Calculated properties

zinc selenite [P2₁/c, monoclinic] | r2SCAN | ratio of bulk modulus to shear modulus 2.21 | vl 4.22 km/s | shear sound velocity 2.24 km/s | mean sound velocity vm 2.50 km/s | Debye temperature θD 307 K | κL,min 0.82 W/(m K)
HfZrPt4Al2 [P-6m2] | r2SCAN (remark: metallic, and in good metals electrons carry most of the heat) | ratio of bulk modulus to shear modulus 2.58 | vl 4.70 km/s | shear sound velocity 2.38 km/s | mean sound velocity vm 2.66 km/s | Debye temperature θD 308 K | κL,min 0.79 W/(m K)
C₁₇H₁₇FO₂ [P1̄, triclinic] | r2SCAN+rVV10 | ratio of bulk modulus to shear modulus 1.81 | vl 4.04 km/s | shear sound velocity 2.28 km/s | mean sound velocity vm 2.54 km/s | Debye temperature θD 368 K | κL,min 1.1 W/(m K)
Ti₂TaC₃ [Pnma, orthorhombic] | r2SCAN (remark: metallic, and in good metals electrons carry most of the heat) | ratio of bulk modulus to shear modulus 1.31 | vl 8.42 km/s | shear sound velocity 5.18 km/s | mean sound velocity vm 5.71 km/s | Debye temperature θD 777 K | κL,min 2.2 W/(m K)
niobium oxide trifluoride [Cmcm, orthorhombic] | r2SCAN+rVV10 | ratio of bulk modulus to shear modulus 1.41 | vl 5.72 km/s | shear sound velocity 3.45 km/s | mean sound velocity vm 3.82 km/s | Debye temperature θD 486 K | κL,min 1.3 W/(m K)
Cs₂TeSe₄ [C2/m, monoclinic] | r2SCAN+rVV10 | ratio of bulk modulus to shear modulus 1.95 | vl 2.57 km/s | shear sound velocity 1.42 km/s | mean sound velocity vm 1.58 km/s | Debye temperature θD 143 K | κL,min 0.28 W/(m K)
La4Pd12Ag [Im-3m] | r2SCAN (remark: metallic, and in good metals electrons carry most of the heat) | ratio of bulk modulus to shear modulus 4.62 | vl 3.89 km/s | shear sound velocity 1.59 km/s | mean sound velocity vm 1.80 km/s | Debye temperature θD 201 K | κL,min 0.55 W/(m K)
Y2AgZn7 [P-4m2] | r2SCAN (remark: metallic, and in good metals electrons carry most of the heat) | ratio of bulk modulus to shear modulus 3.07 | vl 4.24 km/s | shear sound velocity 2.02 km/s | mean sound velocity vm 2.27 km/s | Debye temperature θD 258 K | κL,min 0.67 W/(m K)
Nb₅AlAs₂ [I4/mcm, tetragonal] | r2SCAN (remark: metallic, and in good metals electrons carry most of the heat) | ratio of bulk modulus to shear modulus 1.81 | vl 6.36 km/s | shear sound velocity 3.59 km/s | mean sound velocity vm 3.99 km/s | Debye temperature θD 465 K | κL,min 1.2 W/(m K)
C₇H₁₄CuN₄S₂ [P2₁, monoclinic] | r2SCAN+rVV10 | ratio of bulk modulus to shear modulus 2.05 | vl 3.64 km/s | shear sound velocity 1.98 km/s | mean sound velocity vm 2.21 km/s | Debye temperature θD 307 K | κL,min 0.92 W/(m K)
Sn4Te3S [R-3m] | r2SCAN+rVV10 | ratio of bulk modulus to shear modulus 1.59 | vl 3.82 km/s | shear sound velocity 2.23 km/s | mean sound velocity vm 2.48 km/s | Debye temperature θD 238 K | κL,min 0.48 W/(m K)
BaRhSn [C2/m] | r2SCAN (remark: metallic, and in good metals electrons carry most of the heat) | ratio of bulk modulus to shear modulus 1.66 | vl 2.97 km/s | shear sound velocity 1.72 km/s | mean sound velocity vm 1.91 km/s | Debye temperature θD 186 K | κL,min 0.38 W/(m K)
Y₂MnNi₃Ge₄ [P4̄m2, tetragonal] | r2SCAN (remark: metallic, and in good metals electrons carry most of the heat) | ratio of bulk modulus to shear modulus 2.01 | vl 5.26 km/s | shear sound velocity 2.88 km/s | mean sound velocity vm 3.21 km/s | Debye temperature θD 377 K | κL,min 0.96 W/(m K)
Sr₂Pt₂Ga [C2/c, monoclinic] | r2SCAN (remark: metallic, and in good metals electrons carry most of the heat) | ratio of bulk modulus to shear modulus 2.20 | vl 3.62 km/s | shear sound velocity 1.92 km/s | mean sound velocity vm 2.15 km/s | Debye temperature θD 223 K | κL,min 0.51 W/(m K)
bismuth trisulfide [R3̄c, rhombohedral] | r2SCAN+rVV10 | ratio of bulk modulus to shear modulus 5.32 | vl 3.41 km/s | shear sound velocity 1.32 km/s | mean sound velocity vm 1.50 km/s | Debye temperature θD 148 K | κL,min 0.37 W/(m K) [expt.: Bi2S3 (Pnma): longitudinal speed of sound = 2.864 km/s, transverse speed of sound = 1.6 km/s, mean speed of sound = 1.781 km/s]
Ti₃VRu₂ [P4/mmm, tetragonal] | r2SCAN (remark: metallic, and in good metals electrons carry most of the heat) | ratio of bulk modulus to shear modulus 1.82 | vl 6.45 km/s | shear sound velocity 3.63 km/s | mean sound velocity vm 4.04 km/s | Debye temperature θD 489 K | κL,min 1.3 W/(m K)